According to r²SCAN, Au2F5 (space group C2/c) has a mean Bader atomic volume of gold of 18.3 Å³ and a mean Bader atomic volume of fluorine of 14.1 Å³.

According to r2SCAN+rVV10, RuAg2BaCl8 (space group P-1) has a net magnetization of 0.00 Bohr magnetons per atom.

According to r²SCAN, Zn2La3Ge2 (space group Immm) has a net magnetization of 0.00 Bohr magnetons per atom.

As measured, Cu3Cr4(PO4)6 (P-1) has a volume of 10.67 Å³/atom (diffraction). According to r2SCAN+U, Cu3Cr4(PO4)6 (space group P-1) has a cell volume per atom of 10.7 Å3/atom.